Simulation summary

Formula, Symmetry, Functional, Remark, Result, experimental value
barium diiodide, "P4_2/mnm, No. 136", DFT (r2SCAN), -, volume per atom 57.0 Å³ per atom, BaI2 (Pnma): volume 42.18 Å³/atom (diffraction)
InAlS2, "P3m1, No. 156", optB86b-vdW, -, volume per atom 25.0 Å³ per atom, -
Ti4MoGe3, "I4/mcm, No. 140", DFT (r2SCAN), -, density ρ 6.69 g/cm3; energy relative to competing phases -2 meV per atom; cohesive energy (E_coh) 5.16 eV atom⁻¹; DOS at the Fermi level 0.50 per eV per atom, -
bromellite (beryllia), -, AFQMC on cohesion (with the RPA's size correction), -, AFQMC cohesive energy 6.19 eV atom⁻¹; correlation share of E_coh 24 %, cohesive energy 1170 kJ/mol (enthalpy of atomization)
nickel monoxide, "P6_3/mmc, No. 194", r²SCAN+U, -, bulk modulus K 212 GPa, "NiO (Fm-3m): bulk modulus 199 GPa (powder, high-pressure X-ray diffraction)"
Ca3Co2O5, "Pmn2_1, No. 31", r²SCAN+U, -, volume per atom 13.1 Å³ per atom, -
Cr3Rh5, Amm2, DFT (r2SCAN), -, density ρ 10.28 g/cm3; energy relative to competing phases 0 meV per atom; cohesive energy (E_coh) 4.86 eV atom⁻¹; DOS at the Fermi level 0.80 per eV per atom, -
Mg2V3O8, "P6_3mc, No. 186", r²SCAN+U, -, density ρ 3.99 g/cm3; energy relative to competing phases 53 meV per atom, -
IrSbTe4, "P2_1/m, No. 11", r²SCAN+rVV10, -, ΔEf -0.10 eV atom⁻¹, -
YNi2Au3, "P-3m1, No. 164", DFT (r2SCAN), -, ΔEf -0.31 eV atom⁻¹, -
Fe8S7Cl, "P4mm, No. 99", DFT (r2SCAN), -, ΔEf -0.51 eV atom⁻¹, -
Zr2WN4, "P2_1, No. 4", DFT (r2SCAN), -, ΔEf -1.38 eV atom⁻¹, -
YCuAlP, "P-4m2, No. 115", "PET-MAD, harmonic, on a structure that the potential relaxed and DFT didn't", -, "wavenumber of the lowest-lying q = 0 optical phonon computed with an ML potential (negative for an unstable mode) 10 cm^-1; ML-potential frequency of the top Gamma-point phonon excluding the LO shift 407 cm^-1; lowest phonon frequency at cell-doubling wavevectors from a machine-learning potential (negative if imaginary) 5 cm^-1; imaginary soft-mode frequency from an ML potential (most negative value, 0 if none) 0 cm^-1; maximum phonon frequency (machine-learning potential) 415 cm^-1; average phonon frequency from a machine-learning interatomic potential 202 cm^-1", -
Mn2AlO5(OH), "Pmn2_1, No. 31", DFT (r2SCAN), -, magnetization M 0.00 Bohr magnetons per atom, -
RuSF2, "P2_1, No. 4", r²SCAN+rVV10, the magnetic order is undecided, magnetization M 0.25 Bohr magnetons per atom, -
Fe3Ga5O12, Pm, DFT (r2SCAN), -, bulk modulus K 174 GPa, -